betaII-Li2FeSiO4: theory against experiment

Néel temperature: expt.: 25 K (Pmn21) | calculated: r²SCAN+U 8.7 K
Curie-Weiss temperature: expt.: -93.5 K (Pmn21) | calculated: r²SCAN+U -18 K
Volume: expt.: 10.44 Å³/atom (diffraction) | calculated: PBE+U 10.67 Å³/atom; r²SCAN+U 10.26 Å³/atom; DFT-PBE 10.56 Å³/atom; r²SCANh 10.15 Å³/atom; DFT (r2SCAN) 10.2 Å³/atom; hybrid DFT (HSE06) 10.28 Å³/atom